Q: What does DFT-PBE give for TaCo$_2$Al (space group P4/mmm, tetragonal)?
A: The orientationally averaged ρλ figure of merit is 8.572 10⁻¹⁶ Ω m², the product of resistivity and electron mean free path in the ab plane is 8.607 10⁻¹⁶ Ω m², the out-of-plane (c-axis) ρλ product is 8.504 10⁻¹⁶ Ω m², the Hill-averaged Poisson ratio is 0.304, the longitudinal wave speed c$_L$ in a polycrystal is 5.525 km s⁻¹ and the transverse elastic wave velocity in the polycrystal is 2.932 km s⁻¹.

Q: What does DFT-PBE give for IrCoAl$_2$ (space group P4/mmm, tetragonal)?
A: The orientationally averaged ρλ figure of merit is 19.23 10⁻¹⁶ Ω m², the product of resistivity and electron mean free path in the ab plane is 17.11 10⁻¹⁶ Ω m² and the out-of-plane (c-axis) ρλ product is 25.56 10⁻¹⁶ Ω m².

Task: estimate the DFT-PBEsol result for Au$_2$CuAl (space group I-4m2, tetragonal).
Answer: orientationally averaged ρλ figure of merit 12.03 10⁻¹⁶ Ω m², product of resistivity and electron mean free path in the ab plane 10.68 10⁻¹⁶ Ω m², out-of-plane (c-axis) ρλ product 16.09 10⁻¹⁶ Ω m² and Hill-averaged Poisson ratio 0.408

Task: estimate the DFT-PBE result for LaMn$_2$Si$_2$ (space group I4/mmm, tetragonal).
Answer: orientationally averaged ρλ figure of merit 17.44 10⁻¹⁶ Ω m², product of resistivity and electron mean free path in the ab plane 24.30 10⁻¹⁶ Ω m² and out-of-plane (c-axis) ρλ product 11.15 10⁻¹⁶ Ω m²

Q: What does DFT-PBE give for IrCo$_2$Ni (space group R-3m, rhombohedral) (with the lattice vectors of FeCo$_2$Ni)?
A: The orientationally averaged ρλ figure of merit is 4.896 10⁻¹⁶ Ω m², the product of resistivity and electron mean free path in the ab plane is 4.514 10⁻¹⁶ Ω m² and the out-of-plane (c-axis) ρλ product is 5.894 10⁻¹⁶ Ω m².

Task: estimate the DFT-PBEsol result for CoTiAl$_2$ (space group R3m, rhombohedral) (with the lattice vectors of CoCuAl$_2$).
Answer: orientationally averaged ρλ figure of merit 8.242 10⁻¹⁶ Ω m², product of resistivity and electron mean free path in the ab plane 8.210 10⁻¹⁶ Ω m², out-of-plane (c-axis) ρλ product 8.307 10⁻¹⁶ Ω m² and spin polarization around the Fermi energy -3.60 %

Q: What does DFT-PBEsol give for rhodium metal (space group Fm-3m, cubic)?
A: The orientationally averaged ρλ figure of merit is 3.218 10⁻¹⁶ Ω m².
When Rh (Fm-3m) is measured, the product of resistivity and mean free path is 4.5 10⁻¹⁶ Ω m² (film, by Fuchs' model, Fuchs-Sondheimer fit of resistivity against thickness).